Simulation summary

Within r2SCAN+rVV10, lithium zirconium sulfide (Li2ZrS3) (C2/m) is found to have a mean atomic volume of 17.8 Å³/atom. rhodium tin boride (Rh3SnB) (P4/mbm) was studied in r2SCAN meta-GGA, where its mean atomic volume equals 13.9 Å³/atom. PdP4F12 (I-43m) was studied in r2SCAN+rVV10, where its mean atomic volume equals 15.4 Å³/atom. Within r2SCAN+rVV10, BaSrLuBiO6 (Pc) is found to have a mean atomic volume of 14.9 Å³/atom. barium copper oxide (Ba4Cu2O7) (Cmmm) was studied in r2SCAN meta-GGA, where its mean atomic volume equals 19.2 Å³/atom. Ca5Ge2As6 (Pbam) was studied in r2SCAN meta-GGA, where its mean atomic volume equals 24.3 Å³/atom. Within r2SCAN meta-GGA, TcAl intermetallic (Cmmm) (nonmagnetic calculation) is found to have a mean atomic volume of 14.2 Å³/atom. BaNi2Al5 intermetallic (Immm) was studied in r2SCAN meta-GGA, where its mean atomic volume equals 18.3 Å³/atom. Within r2SCAN meta-GGA, rhombohedral BiAlO3 is found to have a mean atomic volume of 11.1 Å³/atom. Within r2SCAN+U+rVV10, manganese iron oxide (MnFe3O5) (Cmcm) is found to have a mean atomic volume of 10.1 Å³/atom. Ba3Ga3NbSi2O14 (P321) was studied in r2SCAN meta-GGA, where its mean atomic volume equals 14.3 Å³/atom. silver bismuth oxide (Ag4Bi2O5) (Pnna) was studied in HSE06 hybrid DFT, where its mean atomic volume equals 17.5 Å³/atom. Experimentally, it has a volume of 16.22 Å³/atom (diffraction).